| Compound | Symmetry | Case | Method | Remark | Result | expt. |
|---|---|---|---|---|---|---|
| Ti2TeSe6 | - | V substituting for Te in a sheet, 1 in 5 | HSE06 | doubtful | theoretical largest spacing between adjacent energy levels near the Fermi level 0.565 eV; theoretical energy of the lowest unoccupied state relative to the highest occupied state 0.565 eV | - |
| In3ScSe6Y2 | #12 | (010) slab, 18.0 Å film | HISS | - | EA 2.8 eV | - |
| In4Sb2Te9 | C2/m | - | rev-vdW-DF2 | - | formation enthalpy -0.2 eV atom⁻¹ | - |
| antifluorite Li2S | #225 | - | PET-OMat-S (machine-learned potential) | - | average volume per atom 15 Å³ per atom | volume = 15.62 Å³/atom (diffraction) |
| ordered Sn0.5Ge0.5 | #186 | (10-10) slab, 15.0 Å film, hydrogen-capped | HSE06 | - | theoretical minimum direct energy gap 0.743 eV | - |
| HfIn2MgO6 | #146 | V_In[0] defect (site 1 of 2), 40-atom cell, from the pure elements | optB86b-vdW | doubtful: it includes the strain energy of another functional's geometry | formation energy 8.1 eV | - |
| MnTe6Ti2 | - | two-dimensional structure | HISS | - | largest local magnetic moment (spin contribution) 3.960 μB | - |
| AgK2Li3O8V2 | #81 | - | optB88-vdW | doubtful: it includes the strain energy of another functional's geometry | mixing enthalpy with respect to I-42m KAg2VO4 and I-42m KLi2VO4 -4.016 meV atom⁻¹ | - |
| Nb10CuRh | C2/m | - | LDA | - | theoretical bandgap 0.0 eV | - |
| AlHf2 | #140 | (100) slab, 16.9 Å film | PBEsol | - | work function φ 3.4 eV | - |
| Mg2SnSiP4 | I-4 | (100) surface, 11.6 Å film | r2SCAN+rVV10 | - | E_surf 1.2 J m⁻² | - |
| PPd6Sb2 | #189 | (10-10) slab, 12.0 Å film | SCAN+rVV10 | - | theoretical bandgap 0.0 eV | - |